Computed values

At the PBE0@PBE level, TaNO (#12) shows a theoretical bandgap energy of 4.21 eV. In the lab, TaNO (C2/m) shows a band gap of 2.03 eV (powder, optical).
According to HSE06@PBE, AlB3P4 (#25) has a theoretical bandgap energy of 1.34 eV.
According to TPSS, CsAlS2 (#227) has a theoretical bandgap energy of 2.39 eV.
At the MS2 level, ordered In0.5Ga0.5P0.5As0.5 (#25) (under biaxial strain of +1.5% in the (001) plane, other dimensions fixed) shows a theoretical bandgap energy of 0.33 eV.
At the GW (G0W0 from PBE) level, ordered Sc0.5Al0.5N (#123) shows a theoretical bandgap energy of 1.84 eV.
According to PBE, ordered ZnSn0.5Si0.5O3 (#146) (+1.12% shear deformation between [0001] and [1-100]) has a theoretical bandgap energy of 1.78 eV.
At the PW91 level, In2GaN3 (#164) (+2.25% equibiaxial strain in (10-10)) shows a theoretical bandgap energy of 0.00 eV.
At the PBE0 level, ordered Sn0.5Ge0.5HfO4 (#35) (under an applied pressure of 8 GPa) shows a theoretical bandgap energy of 5.09 eV.
According to PBE, MgY4ScOs2 (#166) has a theoretical bandgap energy of 0.00 eV.
According to PBEsol, a nanosheet of W2MoS4Se2 (in-plane strain: -1.5%, biaxial) has a theoretical bandgap energy of 1.74 eV.
At the PBE+SOC level, delta-WN (P-6m2) (-1.6% biaxial strain in the (0001) plane) shows a theoretical bandgap energy of 0.00 eV.
According to GW (G0W0 from PBE), ZnHgS2 (P-4m2) has a theoretical bandgap energy of 1.14 eV.
At the PBE level, a nanosheet of Re3S4Se2 (fixed W3S4Se2 cell) shows a theoretical bandgap energy of 0.00 eV.
According to PW91, RhCo (#166) (uniaxial [1-100] strain of +2%) has a theoretical bandgap energy of 0.00 eV.
At the PBE0@PBE level, ordered Mg0.5Zn0.5O (#160) (-1.2% equibiaxial strain in (0001)) shows a theoretical bandgap energy of 4.22 eV. In the lab, Mg0.5Zn0.5O (alloy) shows a band gap of 4.5 eV (film).
According to HSE06, InPbAsI2 (#187) has a theoretical bandgap energy of 0.00 eV.
According to HSEsol, Cd2SSe (P4/mmm) (+1.6% uniaxial strain along [001]) has a theoretical bandgap energy of 0.23 eV.
According to HSE06, In6P5As (#6) (+1% equibiaxial strain in (001)) has a theoretical bandgap energy of 1.17 eV.
According to HSE06, InB2PAs2 (#156) (fixed GaB2PAs2 cell) has a theoretical bandgap energy of 0.44 eV.
According to PBEsol, In2Ga3AsN6 (#156) has a theoretical bandgap energy of 0.00 eV.
At the r²SCAN level, HfTi2W3N6 (#156) (under biaxial strain of +2% in the (0001) plane, other dimensions fixed) shows a theoretical bandgap energy of 0.00 eV.
According to HSE06@PBE, CdZn3S4 (P3m1) (+2.4% uniaxial strain along [1-100]) has a theoretical bandgap energy of 2.62 eV. When Cd0.25Zn0.75S (alloy, P63mc) is measured, the band gap is 3.2 eV (film, optical absorption).
At the LAK level, Li2VNbO6 (#83) shows a theoretical bandgap energy of 1.15 eV.
According to HSE06@PBE, ordered SrZr0.5Hf0.5O3 (#99) has a theoretical bandgap energy of 5.32 eV.